Calculated properties

Crystal; Symmetry; Case; Method; Remark; Result; experiment
monoclinic In₃Ga₂AlN₆; Cm; -; GGA-PBE; -; V/N 14 Å³/atom; -
Pb2HgS2Te; I4mm; -; PBEsol+SOC; -; density of states within about 0.2 eV of the Fermi energy 0.329 states/eV per atom; -
cubic InAs; Pa3̄; -; GGA-PBEsol; -; "calculated Vickers hardness (empirical relation) 4.014 GPa; polycrystalline longitudinal sound velocity 3.836 km/s; speed of sound (shear waves, polycrystal) 2.079 km/s; Debye temperature from elastic constants 234.3 K"; "InAs (F-43m): Knoop hardness = 380 kgf/mm² (25 g load, orientation-dependent), longitudinal speed of sound = 4.35 km/s, transverse speed of sound = 2.35 km/s; InAs (cubic, F-43m): Debye temperature = 248 K (300 K)"
hexagonal ZnTe; P6₃mc; +0.5% uniaxial strain along [0001]; Stillinger-Weber (force field); -; V/N 28 Å³/atom; unstrained ZnTe (F-43m): volume = 28.08 Å³/atom (diffraction)
orthorhombic AuGaSTe; Fmmm; at 1 GPa; r²SCAN; -; "unit-cell parameter a 6.971 Å; b lattice parameter 11.64 Å; cell length c 8.709 Å; ρ_calc 8.014 g/cm³; mean distance to the closest neighbouring atom 2.730 Å; ⟨d⟩ from the Au site to its 4 NNs 2.693 Å"; -
In2GaAs2Sb; P-3m1; -0.8% biaxial strain in the (0001) plane; GGA-PBE; -; V/N 24 Å³/atom; -
Ti4Ir7Co; C2/m; -; PET-OMat-S (machine-learned potential); -; ΔEf -0.4 eV atom⁻¹; -
MgMnO2; P3m1; -; GGA-PBEsol; -; highest spin moment of any atom 4.386 μ_B; -
tetragonal WMoO₆; P4cc; +1.5% uniaxial strain along [001]; AM05; doubtful; harmonic average of the effective mass of holes over crystal directions 1.810 m₀; -
ZnCdAl4O8; F-43m; -; MACE-MPA-0 (machine-learned potential); -; ΔEf -2.7 eV atom⁻¹; -
cubic Pb₂FeCoO₆; Fm3̄m; -; LDA; -; V/N 11 Å³/atom; -
Zn6PAs3; R-3m; -; SevenNet-0 (machine-learned potential); -; "isotropic shear modulus μ (Hill approximation) 15.21 GPa; Hill Young's modulus EH 42.21 GPa; c11 84.80 GPa; c12 53.50 GPa; c13 47.17 GPa; c33 96.60 GPa"; -